Formula, Symmetry, Functional, Remark, Result, experiment
pyrophanite (MnTiO3), -, HSE06+D3, D3 may have made this false, μ_spin(Mn) 4.14 μB, "ordered moment 4.55 μB (I, for Mn, neutron diffraction)"
AsSeI, #14, r2SCAN+D4, -, unit-cell edge length a 9.002 Å; lattice parameter b 4.159 Å; lattice parameter c 13.089 Å; β angle 130.88 degrees, -
cubic double perovskite Ba2ZnWO6, -, BEEF-vdW, -, unit-cell edge length a 8.229 Å, a = 8.116 Å
FeCr2O4, Fd-3m, "r2SCAN+U, at 300 K with vibrations", -, cell volume per atom 10.7 Å³ per atom, volume 10.50 Å³/atom (diffraction)
Heusler Pd2HfAl, #225, BEEF-vdW, -, E_f -0.77 eV per atom, -
KCu4AsS4, #4, revPBE+D3, -, unit-cell edge length a 6.398 Å; lattice parameter b 6.203 Å; lattice parameter c 9.366 Å; β angle 101.81 degrees, -
KAg2SbS4, I-42m, r2SCAN, -, unit-cell edge length a 6.854 Å; lattice parameter c 8.649 Å, "a = 6.886, c = 8.438 Å (crystal structure determination)"
NbBr5, #2, PBE, -, cell volume per atom 40.8 Å³ per atom, "volume 30.28 Å³/atom (215 K, diffraction)"
CaB6, Pm-3m, LAK, -, cell volume per atom 10.2 Å³ per atom, volume 10.17 Å³/atom (diffraction)
D022 VNi3, I4/mmm, vdW-DF2, -, total magnetic moment per atom 0.00 Bohr magnetons per atom, -
ZnMoO4, #2, r2SCAN0, -, cell volume per atom 14.2 Å³ per atom, volume 14.27 Å³/atom (diffraction)
Mn2ZnAs2, P-3m1, r2SCAN, in its own antiferromagnetic order, total magnetic moment per atom 0.00 Bohr magnetons per atom, -
TiNi austenite, -, r2SCAN, -, cohesive energy per atom 5.00 eV per atom, -
La5Ge3, #193, r2SCAN+rVV10, -, unit-cell edge length a 9.003 Å; lattice parameter c 6.887 Å, "a = 8.941, c = 6.878 Å"
K2AgVS4, #70, rVV10, -, cell volume per atom 25.7 Å³ per atom, volume 26.18 Å³/atom (diffraction)
half-Heusler MnPtSn, #216, r2SCANh, -, μ_spin(Mn) 4.30 μB, "ordered moment 3.52 μB (cubic half-Heusler, for Mn, 2 K, powder neutron diffraction)"
half-Heusler HfCoSb, #216, LAK, -, calculated direct band gap 2.04 eV, -
ZrNiSn half-Heusler, -, r2SCAN, -, unit-cell edge length a 6.117 Å, a = 6.121 Å (powder XRD)
scheelite-type CaMoO4, #88, revPBE, -, E_f -2.42 eV per atom, formation enthalpy -369.5 kcal/mol (298 K)
pyrochlore AgSbO3, -, PBE, -, unit-cell edge length a 10.437 Å, a = 10.25 Å
PdH, #225, RPBE, -, cell volume per atom 9.0 Å³ per atom, volume 8.12 Å³/atom (diffraction)
portlandite (Ca(OH)2), -, SCAN, -, single-crystal elastic constant C33 57.3 GPa; single-crystal elastic constant C44 28.3 GPa; single-crystal elastic constant C66 43.6 GPa, "C33 33.6 GPa (single crystal, Brillouin scattering), C44 11.4 GPa (single crystal, Brillouin scattering), C66 35 GPa (single crystal, Brillouin scattering)"
double perovskite Ba2YTaO6, #225, HSEsol, -, calculated direct band gap 4.97 eV, "band gap 4.6 eV (powder, diffuse reflectance)"
Ba3NiTa2O9, #164, "r2SCAN, with HSE06's ε∞", -, ε(0) 25.4, "static permittivity 23 (perovskite, ceramic, microwave, about 7 GHz)"